Simulation summary

YSbV$_2$O$_8$ (I$\bar{4}$m2) | rev-vdW-DF2+U | average volume per atom 14 A^3/atom
Cd3PbSn2Se4Te2 (C2) | PET-OMat-S (machine-learned potential) | average volume per atom 28 A^3/atom
intermetallic LaAg$_3$Ga (Cm) | BEEF-vdW | average volume per atom 22 A^3/atom
GaNbO4 (C2/m), -1.5% biaxial strain in the (001) plane | PET-MAD-S 1.6 (machine-learned potential) | average volume per atom 12 A^3/atom; vs expt.: unstrained GaNbO4 (C2): volume = 12.59 Å³/atom (diffraction)
ZrTa3Ge2 (Fmm2) | HSE06 | average volume per atom 17 A^3/atom
intermetallic Ru$_2$Cu (I4/mmm) | PBEsol | average volume per atom 13 A^3/atom
NaKAuAs (sodium potassium gold arsenide) (Ama2) | HSEsol+SOC | average volume per atom 26 A^3/atom
intermetallic TiTaW$_4$ (Cmmm) | TM | average volume per atom 16 A^3/atom
rhombohedral LaFeO$_3$, at 2.5 GPa | MACE-MPA-0 (machine-learned potential) | average volume per atom 12 A^3/atom; vs expt.: LaFeO3 (Pnma) at ambient pressure: volume = 12.11 Å³/atom (diffraction)
Cu$_4$Cd$_2$SiGeS$_8$ (Pm) | HSE06 | average volume per atom 20 A^3/atom
AuCuHgSiS$_4$ (I$\bar{4}$) | OFR2 | average volume per atom 20 A^3/atom
RbAuC$_2$ (rubidium gold carbide) (P4$_2$/mmc) | LDA (remark: doubtful: it relaxed to a cell whose proportions differ from the given one's by over 8%) | average volume per atom 24 A^3/atom